Task: estimate the LDA result for cubic perovskite lead metastannate.
Answer: computed Eg 0.86 eV
When PbSnO3 (Fd-3m) is measured, the band gap is 2.8 eV (powder, UV-vis diffuse reflectance).

Q: What does SCAN give for rutile hafnium(IV) oxide?
A: The E − E_fluorite is -49.03 meV per atom.

Q: What does PBE give for stishovite (SiO2) (space group P42/mnm) (+1.2% uniaxial strain along [110])?
A: The strain energy per atom is 1.613 meV per atom and the applied uniaxial stress (σ > 0 for tension) is 5.784 GPa.

Task: estimate the r2SCAN result for trigonal GaAlBN₃ (space group P3m1).
Answer: hole conductivity effective mass (directional harmonic mean) 0.569 m_0, shear modulus (VRH average) 88.34 GPa, E_Hill 235.2 GPa, elastic stiffness coefficient c11 316.8 GPa and elastic stiffness coefficient c12 229.7 GPa

Q: What does r²SCAN+D3(BJ) give for InGa3Te4 (space group P3m1)?
A: The volumetric mass density is 5.466 g/cm³, the average nearest-neighbour interatomic distance is 2.614 angstrom, the unit-cell parameter a is 4.128 angstrom, the c lattice constant is 34.36 angstrom and the mean bond length between the Te site and its 3 nearest neighbours is 2.713 angstrom.

Q: What does PBEsol give for Nb3VC2N2 (space group Cm) (-1% uniaxial strain along [001])?
A: The unit-cell parameter a is 7.563 angstrom, the unit-cell edge length b is 2.947 angstrom, the c lattice constant is 7.506 angstrom, the volumetric mass density is 7.613 g/cm³, the average nearest-neighbour interatomic distance is 2.138 angstrom and the shortest C–X distance (X in the first shell) is 2.106 angstrom.

Q: What does PBEsol give for hexagonal SnO₂ (tin(IV) oxide) (space group P6₂22)?
A: The computed Eg is 1.97 eV.
Experiment gives SnO2 (rutile, P42/mnm) a band gap of 3.7 eV.

Q: What does r²SCAN+rVV10 give for face-centered cubic elemental ruthenium?
A: The elastic stiffness coefficient c44 is 259.6 GPa, the Poisson's ratio νH in the Hill approximation is 0.261, the polycrystalline longitudinal sound velocity is 6.950 km/s, the transverse acoustic velocity vT in polycrystalline form is 3.952 km/s and the ΘD (elastic) is 549.5 K.
As measured, Ru (P63/mmc) has a Poisson's ratio of 0.245 (single crystal, Hill average of measured single-crystal constants), a longitudinal speed of sound of 6530 m/s and a Debye temperature of 600 K (0 K). As measured, Ru (hcp, P63/mmc) has a transverse speed of sound of 3740 m/s, or 3.74 km/s.

Task: estimate the r2SCAN result for awaruite (Ni₃Fe).
Answer: total magnetic moment per atom 1.31 μ_B/atom
Experiment gives Ni3Fe (Pm-3m) a saturation moment per atom of 1.2 μB (Cu3Au type, 0 K, ordered state).

Task: estimate the PBEsol result for hexagonal MnS (manganous sulfide) (space group P6₃/mmc) (at p = 15 GPa).
Answer: total magnetic moment per atom 0.00 μ_B/atom

Task: estimate the MACE-MPA-0 (machine-learned potential) result for tetragonal ReMoO₆ (space group P4/mmm) (at p = 2.5 GPa).
Answer: volume 13.8 Å³/atom

Task: estimate the MACE-MPA-0 (machine-learned potential) result for trigonal Hf₂SnO₆ (space group P3̄m1).
Answer: volume 11.0 Å³/atom

Q: What does r2SCAN give for an atomically thin sheet of ReNbS₂Te₂ (+3.6% in-plane biaxial strain) (remark: doubtful)?
A: The conduction band minimum below the vacuum level is 4.05 eV.

Task: estimate the revPBE result for monoclinic Cs₂Ge₂Cl₃Br₃ (space group Cm) (remark: doubtful: the gap is so narrow that the bands may be inverted).
Answer: hole conductivity effective mass (directional harmonic mean) 0.028 m_0

Task: estimate the PET-OMat-S (machine-learned potential) result for rhombohedral Ge₂SnN₄ (space group R3m).
Answer: minimum optical phonon frequency ω_min at the Γ point (imaginary modes negative) 122.7 cm⁻¹

Q: What does PBE give for orthorhombic Bi₂SiO₅ (bismuth metasilicate) (space group Cmc2₁) (shear strain of +1.2% between the [001] and [100] directions)?
A: The average nearest-neighbour interatomic distance is 1.916 angstrom, the shortest O–X distance (X in the first shell) is 1.622 angstrom and the largest O–ligand distance in the first coordination shell is 2.319 angstrom.